CoPt3O8 in R-3m, #166 by r2SCAN+rVV10 -> calculated minimum direct band gap 0.54 eV, bandgap calculated with spin–orbit coupling (SOC) 0.44 eV
ordered Mg0.5Cd0.5S in P-4m2, #115 by r²SCAN -> zz component of the Mg electric-field-gradient tensor in its principal axis system 0.31 ×10²¹ V/m², EFG asymmetry parameter η at the Mg site 0.00, Mg NQCC (absolute value) 1.49 MHz, position of the highest-frequency peak in the magnesium NQR spectrum 0.446 MHz, zz component of the Cd electric-field-gradient tensor in its principal axis system -1.40 ×10²¹ V/m², EFG asymmetry parameter η at the Cd site 0.00
Pt4AuSe8 in F-43m, #216 by r²SCAN -> volume per atom 23.0 Å³ per atom
Zr4IrAu in P4/mmm, #123 by r²SCAN -> calculated energy band gap 0.00 eV
C13H19NO5 in P21, #4 by r2SCAN+rVV10 -> splitting of the top two valence bands 0.02 eV
Er4Pt9Al24 in P-1, #2 by r²SCAN -> bulk modulus 137 GPa
RaSrAl4O8 in Imm2, #44 by r²SCAN -> volume per atom 14.1 Å³ per atom
Tb3Co4Sn13 in Pm-3n by r²SCAN -> D(EF) with spin-orbit interaction 0.36 per eV per atom
Ag3SnTe4 in Pmn21, #31 by r2SCAN+rVV10 -> D(EF) with spin-orbit interaction 0.44 per eV per atom
ScTiIr2 in P4/mmm by r²SCAN -> small-sphere absorption in water over the 400–700 nm range 12 μm²/μm³, small-sphere absorption in water over the 700–1350 nm range 6.0 μm²/μm³
La(SH)2Br in P21/m, #11 by r²SCAN -> electron effective mass me* at 5° to [101] 1.2 mₑ, electron effective mass me* at 4° to [10−1] 1.7 mₑ, me* along b 2.3 mₑ
BaAlBi2 in Cmcm, #63 by r2SCAN+rVV10 -> Im ε_inter at ħω = 3 eV 15, Im ε_inter at ħω = 5 eV 6.8
As2O2Cl6 in P21/c, #14 by r2SCAN+rVV10 -> bulk modulus 11 GPa
Mg6PdAu3 in P21/m, #11 by r²SCAN -> volume per atom 17.8 Å³ per atom
LiEuSb in Pnma, #62 by HSE06 -> calculated minimum direct band gap 0.28 eV
BaMgGe in P63/mmc, #194 by r²SCAN -> avg. Bader charge (Ba) 1.22 e, avg. Bader charge (Mg) 1.34 e, avg. Bader charge (Ge) -2.56 e
Ag4Cl3F in Pmmn, #59 by r²SCAN -> occupation n_4d per Ag atom 9.9, normalized first moment of the occupied Ag 4d projected density of states about the VBM -2.31 eV, occupation n_3p per Cl atom 5.6, normalized first moment of the occupied Cl 3p projected density of states about the VBM -3.52 eV, occupation n_2p per F atom 5.7, normalized first moment of the occupied F 2p projected density of states about the VBM -3.48 eV
SrPaBr6 in C2/c, #15 by r2SCAN+rVV10 -> volume per atom 38.2 Å³ per atom
Co2Pd2Pt3 in C2/m, #12 by r²SCAN -> bulk modulus 216 GPa
C20H28S4 in P-1, #2 by r2SCAN+rVV10 -> ratio of bulk to shear moduli (K/G) 1.94, longitudinal speed of sound 3.67 km s⁻¹, transverse sound velocity 2.03 km s⁻¹, average sound velocity 2.26 km s⁻¹, θ_Debye 321 K, minimum lattice thermal conductivity κ_min 0.98 W/mK
Sr3Ni2Sn4 in C2/m by r²SCAN -> wavelength at the reflectance minimum 520 nm, reflectance at the dip minimum 42 %
Ti2CrB6 in P6/mmm, #191 by r²SCAN -> N_3d(EF) of Ti in states/(eV·Ti atom) 0.34, N_3d(EF) of Cr in states/(eV·Cr atom) 0.66, N_2p(EF) of B in states/(eV·B atom) 0.041
MgAl2H8 in P-3m1, #164 by r2SCAN+rVV10 -> E_form -0.08 eV per atom [measured: formation enthalpy = -70.6 kJ/mol (at 298.15 K)]
TaB2 in I41/amd, #141 by r²SCAN -> N_5d(EF) of Ta in states/(eV·Ta atom) 0.62, N_2p(EF) of B in states/(eV·B atom) 0.12
Sc2Zn5Sn in Cmcm, #63 by r²SCAN -> occupation n_5p per Sn atom 3.8, EF-referenced center of mass of the occupied Sn 5p partial DOS -2.75 eV
Na2CaZn2Se4 in C2/m, #12 by r2SCAN+rVV10 -> first-neighbor distance r(Zn–Se) 2.38 Å, first-neighbor distance r(Ca–Se) 2.89 Å, first-neighbor distance r(Na–Se) 2.98 Å
CrVO3 in P1, #1 by r2SCAN+U shifted to the HSE06 gap -> calculated absorption onset energy minus bandgap 0.01 eV, energy at which direct absorption first reaches 10 per micrometre 2.86 eV, linear absorption coefficient (direct transitions, 589 nm) 0.00 per μm, ideal solar cell efficiency for a 0.5 μm thick absorber with direct absorption only 11.3 %
marcasite-type OsP2 in Pnnm, #58 by r²SCAN -> me* along a 0.52 mₑ, me*[001] 0.95 mₑ, me* along b 0.96 mₑ
Y4MgAg3 in Pmmm, #47 by r²SCAN -> elastic shear modulus 28.0 GPa, elastic modulus 73.1 GPa, Poisson's ratio σ 0.31, calculated density 5.93 g/cc, bulk modulus 62.7 GPa, elastic anisotropy index Aᵁ 0.42
Ti2Co3Ir3 in Pmmm by r²SCAN -> highest spin moment in any atom-centred sphere 1.60 Bohr magnetons
GeS in P4/m, #83 by r2SCAN+rVV10 -> splitting of the top two valence bands 0.00 eV
Ca8PdAu2 in C2/m by r²SCAN -> average Bader volume of Ca 22.1 Å³, average Bader volume of Pd 66.9 Å³, average Bader volume of Au 67.3 Å³